DFT results

Compound	Symmetry	System	Functional	Remark	Result	experimental value
WZ AlAs	-	-	PET-OMAD-S (machine-learned potential)	-	atomic volume 22.9 A^3/atom	AlAs (F-43m): volume = 22.67 Å³/atom (diffraction)
rhombohedral Bi₂RuFeO₆ (bismuth ruthenium iron oxide)	R3, no. 146	uniaxial [0001] strain of +2.4%	MACE-MPA-0 (machine-learned potential)	-	strain energy 1.927 meV/atom; uniaxial stress σ (positive in tension) 1.976 GPa	-
monoclinic ordered Zr₀.₅Ti₀.₅Se₂	P2₁, no. 4	-	SevenNet-0 (machine-learned potential)	-	atomic volume 22.5 A^3/atom	Zr0.5Ti0.5Se2 (P2/m): volume = 23.13 Å³/atom (diffraction)
tetragonal C₃Si	P4̄m2, no. 115	-	GW (G0W0 from PBE)	-	calculated Eg 2.13 eV	-
monoclinic LaAsTe₃	P2₁/m, no. 11	-	MACE-MPA-0 (machine-learned potential)	doubtful: it relaxed to a cell whose proportions differ from the given one's by over 8%	enthalpy of formation -0.77 eV atom⁻¹	-
trigonal Ba₂SrTi₃O₉ (barium strontium titanium oxide)	P3m1, no. 156	-1.5% equibiaxial strain in (001)	PBE	doubtful: the cells may differ in a second way, such as a distortion that only some of them made, so their differences needn't come from the stated change	cell length c 7.005 Å; volumetric mass density 5.620 g/cc; ⟨dNN⟩ 2.059 Å; minimum distance from Sr to its nearest neighbors 2.691 Å; maximum first-shell bond length around strontium 2.951 Å; strain perpendicular to the (001) plane -0.119 %	-
tetragonal K₃Fe₂ZnF₉ (potassium iron zinc fluoride)	P4/mmm, no. 123	-	PBE+U	-	maximum site-projected spin moment 3.790 μB	-
monoclinic ordered Cd₀.₅Zn₀.₅Te	Cm, no. 8	-3% equibiaxial strain in (001)	PBEsol	-	directionally averaged hole effective mass (harmonic mean) 0.206 m0; strain energy 12.25 meV/atom; mean in-plane stress σ∥ (positive = tensile) -2.082 GPa	-
cristobalite-type BPO₄	-	-1.5% strain along [110], no Poisson relaxation	PBE	without LO-TO splitting	highest optical phonon frequency at Γ 1088 cm⁻¹	-
Al5As2Sb3	I-4m2	-	PBEsol	-	electron band mass 0.13 m0	-
monoclinic GaAl₂AsSb₂	Pm, no. 6	-	PBE	-	calculated Eg 0.37 eV	-
trigonal RuMoN₂ (ruthenium molybdenum nitride)	P3̄m1, no. 164	-	rSCAN	-	atomic volume 9.8 A^3/atom	-
TaAl	P4/mmm	-	PET-MAD-S 1.6 (machine-learned potential)	-	atomic volume 16.5 A^3/atom	-
orthorhombic BiOBr	Pnma, no. 62	+1.5% equibiaxial strain in (001)	r2SCAN	-	directionally averaged hole effective mass (harmonic mean) 1.114 m0; strain energy 2.540 meV/atom; mean in-plane stress σ∥ (positive = tensile) 1.174 GPa	-
Nb3W3C2N4	Cm	+2.25% biaxial strain in the (001) plane	r2SCAN	doubtful	strain energy 22.70 meV/atom	-
tetragonal Y₂Sc₅GaN₈ (yttrium scandium gallium nitride)	P4/mmm, no. 123	-2% equibiaxial strain in (001)	PBEsol	-	strain energy 12.57 meV/atom; mean in-plane stress σ∥ (positive = tensile) -8.934 GPa	-
cubic Rb₂Te (rubidium telluride)	Fm3̄m, no. 225	with the lattice vectors of K₂Te	LDA	-	⟨dNN⟩ 3.438 Å; average Rb-site bond length (4 nearest neighbors) 3.438 Å	-
zinc-blende HfC	-	uniaxial [111] strain of +2.4%	PBEsol	-	frequency of the lowest Γ-point optical mode (negative values denote imaginary frequencies) 552.5 cm⁻¹	-
tetragonal YAlO₃ (yttrium aluminum oxide)	I4/mcm, no. 140	-	PBE	-	electron band mass 0.65 m0	-
body-centered cubic Nb	-	at p = 2 GPa	GFN1-xTB (tight binding)	-	vL (polycrystal) 4.516 km s⁻¹; isotropic aggregate VS 2.210 km s⁻¹; Debye temperature derived from elastic moduli 278.2 K	Nb (Im-3m) at ambient pressure: longitudinal speed of sound = 5.03 km/s (ultrasonic), transverse speed of sound = 2.1 km/s (polycrystal, 293 K), Debye temperature = 276 K (calorimetric, limit T to 0 K)
monoclinic Si₂GeN₄	P2₁/m, no. 11	-2.4% equibiaxial strain in (100)	GFN1-xTB (tight binding)	-	atomic volume 11.5 A^3/atom	-
Ge4S5TeSe2	Cm	-	PBE	doubtful: it includes the strain energy of another functional's geometry	enthalpy of formation -0.08 eV atom⁻¹	-
trigonal ordered MoSe₁.₅Te₀.₅	P3m1, no. 156	+2.4% equibiaxial strain in (0001)	PBE+D3(BJ)	-	length of lattice vector a 3.411 Å; cell length c 12.83 Å; volumetric mass density 7.143 g/cc; ⟨dNN⟩ 2.579 Å; minimum distance from Te to its nearest neighbors 2.713 Å; maximum first-shell bond length around tellurium 2.713 Å	-
SrCdAsI	Pmm2	-	PBEsol	doubtful	directionally averaged hole effective mass (harmonic mean) 2.167 m0	-